Q: What does PBE give for alpha-CsCrCl3 [P63/mmc] (spins ferromagnetic)?
A: The lattice parameter a is 7.406 angstrom, the lattice parameter c is 6.187 angstrom, the mass density is 3.291 g/cc and the mean nearest-neighbour distance is 2.748 angstrom.
When CsCrCl3 (α, P63/mmc) is measured, a = 7.257, c = 6.238 Å (single crystal, X-ray diffraction).

Task: estimate the SevenNet-0 (machine-learned potential) result for GaEu$_{3}$O [Pm$\bar{3}$m] (ε_[111] = -1.5%, uniaxial).
Answer: energy relative to the unstrained structure 1.073 meV/atom and stress along the uniaxial loading direction (positive for tension) -0.939 GPa

Q: What does PBE give for a freestanding sheet of ScBiSTe$_{2}$ (in-plane ε$_{xx}$ = ε$_{yy}$ = +1%)?
A: The energy relative to the unstrained structure is 1.215 meV/atom and the average in-plane stress σ$_{2D}$ (+ tensile, − compressive) is 0.783 N/m.

Q: What does LDA give for SnTiPbSrO$_{6}$ [Pmm2] (+1.5% isotropic strain within the (001) plane) (remark: doubtful)?
A: The electron band mass is 0.91 m_0.

Task: estimate the PBEsol result for La$_{2}$ZnO$_{4}$ [I4/mmm].
Answer: compression modulus 153 GPa

Task: estimate the PBE result for Pd$_{6}$TiGe$_{3}$Si$_{3}$ [P3m1] (lattice fixed to that of TiCo$_{6}$Ge$_{3}$Si$_{3}$).
Answer: mean nearest-neighbour distance 2.378 angstrom and avg. NN distance at the Pd site (10 neighbors) 2.456 angstrom

Task: estimate the PBE result for ZrTiO$_{4}$ [P2$_{1}$].
Answer: calculated lowest direct bandgap 2.724 eV
Experiment gives ZrTiO4 (alloy, Pbcn) a band gap of 3.65 eV (diffuse reflectance at room temperature).

Q: What does PBEsol give for rhombohedral AlBiO$_{3}$ (-0.75% isotropic strain within the (0001) plane)?
A: The electron band mass is 0.39 m_0.

Q: What does LDA give for ZnB2CSi [Pmn21]?
A: The DOS within ~0.2 eV of E$_{F}$ is 0.115 states/eV per atom.

Task: estimate the PBEsol result for Ni$_{3}$Co [I4/mmm] (ε_[001] = +3%, uniaxial).
Answer: volume per atom 10.5 Å³/atom

Q: What does PBEsol give for Ge$_{2}$ZrTiO$_{6}$ [P4/mmm] (lattice fixed to that of Sn$_{2}$ZrTiO$_{6}$)?
A: The mean nearest-neighbour distance is 2.115 angstrom and the avg. NN distance at the Ge site (12 neighbors) is 2.849 angstrom.

Task: estimate the PBEsol result for AlY$_{3}$N$_{4}$ [Cm].
Answer: volume per atom 15.4 Å³/atom